* ordered HgS0.5Se0.25Te0.25 [R3m]: Stillinger-Weber (force field) bulk modulus K 55 GPa
* YTaO4 [P21], -2% biaxial strain in the (001) plane: HSE06@PBE calculated E_g (direct) 5.372 eV; vs measured: unstrained YTaO4 (C2/c): optical gap = 5.0 eV (single crystal, absorption edge from Tauc plots of polarized transmittance)
* MgZrTa2O8 [P2]: PBE (remark: doubtful) effective mass of electrons 1.32 m0
* Mg2CdO3 [C2/m], -1.5% biaxial strain in the (100) plane: PET-OMAD-S (machine-learned potential) elastic strain energy 4.208 meV atom⁻¹, average in-plane normal stress (+ tensile, − compressive) -4.360 GPa